{"formula": "monoclinic B₃AlP₂As₂", "sg": "Cm", "case": "(0 1 0) surface, 8.5 Å film", "xc": "LDA", "ionisation energy [eV]": 5.29}
{"formula": "monoclinic Ga₂AsP", "sg": "Cm", "case": "(0 1 0) surface, 5.9 Å film", "xc": "LDA", "ionisation energy [eV]": 5.67}
{"formula": "MgCdSe2", "sg": "R3m", "case": "(11-20) surface, 10.8 Å film", "xc": "PBE", "ionisation energy [eV]": 5.93}
{"formula": "Si2CN4", "sg": "Aea2", "case": "(100) surface, 5.5 Å film", "xc": "PBEsol", "ionisation energy [eV]": 6.47}
{"formula": "monoclinic Bi₂Sb₄Se₆Te₃", "sg": "C2/m", "case": "two-dimensional (2D) nanosheet, 2 layers", "xc": "r2SCAN+D3(BJ)", "ionisation energy [eV]": 5.48}
{"formula": "2H-WTe₂", "case": "two-dimensional (2D) nanosheet, 1 layer", "xc": "PBE0@PBE", "ionisation energy [eV]": 5.22}
{"formula": "monoclinic Sn₄Se₅S₃", "sg": "Cm", "case": "two-dimensional (2D) nanosheet, 3 layers", "xc": "r2SCAN+D3(BJ)-ATM", "remark": "doubtful", "ionisation energy [eV]": 6.32}
{"formula": "rhombohedral Mg₂PBr", "sg": "R3m", "case": "(112̄0) surface, 16.9 Å film", "xc": "PBE", "ionisation energy [eV]": 5.03}
{"formula": "monoclinic WMo₂S₆", "sg": "Cm", "case": "two-dimensional (2D) nanosheet, 1 layer", "xc": "HSE06", "ionisation energy [eV]": 6.23}
{"formula": "IrSbTe", "sg": "Pca21", "case": "(100) surface, 9.6 Å film", "xc": "r2SCAN", "ionisation energy [eV]": 4.86}
{"formula": "CaC₂-I", "sg": "I4/mmm", "case": "(1 1 0) surface, 10.8 Å film", "xc": "PBEsol+D3", "ionisation energy [eV]": 4.96}
{"formula": "vacancy-ordered double perovskite Rb₂SnBr₆", "sg": "Fm3̄m", "case": "(1 1 1) surface, 19.1 Å film", "xc": "LDA", "ionisation energy [eV]": 6.57}
{"formula": "Sb₂SeS₂", "case": "two-dimensional (2D) nanosheet", "xc": "PBE", "ionisation energy [eV]": 5.92}
{"formula": "orthorhombic ZnSb", "sg": "Pbca", "case": "(0 1 0) surface, 3.8 Å film", "xc": "WC", "ionisation energy [eV]": 4.56}
{"formula": "monoclinic Hf₂TiSnS₈", "sg": "P2/m", "case": "two-dimensional (2D) nanosheet, 1 layer", "xc": "HSE06", "ionisation energy [eV]": 6.87}
{"formula": "trigonal SiGe", "sg": "P3m1", "case": "(112̄0) surface, 5.9 Å film, hydrogen-capped", "xc": "PBEsol", "ionisation energy [eV]": 4.69}
{"formula": "orthorhombic GeSc₂Se₂Te₂", "sg": "Imm2", "case": "(1 0 0) surface, 8.4 Å film", "xc": "PBE", "ionisation energy [eV]": 4.60}
{"formula": "hexagonal GaSe", "sg": "P6̄m2", "case": "two-dimensional (2D) nanosheet, 2 layers", "xc": "PBE+D3", "ionisation energy [eV]": 5.49, "expt.": "GaSe (P-6m2): ionisation energy = 5.4 eV (ultraviolet photoemission in ultrahigh vacuum)"}
{"formula": "rhombohedral SnBiSbTe₄", "sg": "R3̄m", "case": "two-dimensional (2D) nanosheet, 2 layers", "xc": "r2SCAN+rVV10", "ionisation energy [eV]": 4.92}
{"formula": "chalcopyrite CuGaSe2", "sg": "I-42d", "case": "(110) surface, 9.9 Å film", "xc": "WC", "ionisation energy [eV]": 5.21}
{"formula": "Sn₃H", "case": "two-dimensional (2D) nanosheet", "xc": "PBEsol", "ionisation energy [eV]": 4.53}
{"formula": "CdMnS2", "sg": "R3m", "case": "(11-20) surface, 4.1 Å film", "xc": "PBEsol", "remark": "not the ground state", "ionisation energy [eV]": 4.84}
{"formula": "GeTe", "case": "film, in (112̄0) orientation,, about 8 Å thick, with Cd for the outermost Ge", "xc": "LDA", "ionisation energy [eV]": 5.14}
{"formula": "hexagonal TiSiC₂", "sg": "P6₃mc", "case": "(101̄0) surface, 11.2 Å film", "xc": "PBEsol", "ionisation energy [eV]": 4.92}
{"formula": "trigonal SnGe₃", "sg": "P3m1", "case": "(112̄0) surface, 4.2 Å film, hydrogen-capped", "xc": "r2SCAN", "ionisation energy [eV]": 5.52}
{"formula": "monoclinic PbGeS₃", "sg": "P2₁/c", "case": "two-dimensional (2D) nanosheet, 1 layer", "xc": "LDA", "ionisation energy [eV]": 6.10}
{"formula": "SiAs", "case": "two-dimensional (2D) nanosheet", "xc": "LDA", "ionisation energy [eV]": 5.46}
{"formula": "AgTlSe", "sg": "Pnma", "case": "(010) surface, 9.2 Å film", "xc": "r2SCAN", "ionisation energy [eV]": 4.97}
{"formula": "rhombohedral WS₂", "case": "two-dimensional (2D) nanosheet, 1 layer", "xc": "HSE06@PBE", "ionisation energy [eV]": 5.89, "expt.": "WS2 (R3m): ionisation energy = 5.74 eV (film, 1 layer)"}
{"formula": "monoclinic In₃GaSe₄", "sg": "P2₁/m", "case": "two-dimensional (2D) nanosheet, 1 layer", "xc": "HSE06@PBE", "remark": "doubtful", "ionisation energy [eV]": 6.45}
{"formula": "monoclinic ZrHfO₄", "sg": "P2₁/m", "case": "(0 1 0) surface, 5.2 Å film", "xc": "PBE", "ionisation energy [eV]": 5.34}
{"formula": "monoclinic HfZrS₄", "sg": "C2/m", "case": "two-dimensional (2D) nanosheet, 4 layers", "xc": "HSE06@PBE", "ionisation energy [eV]": 6.84}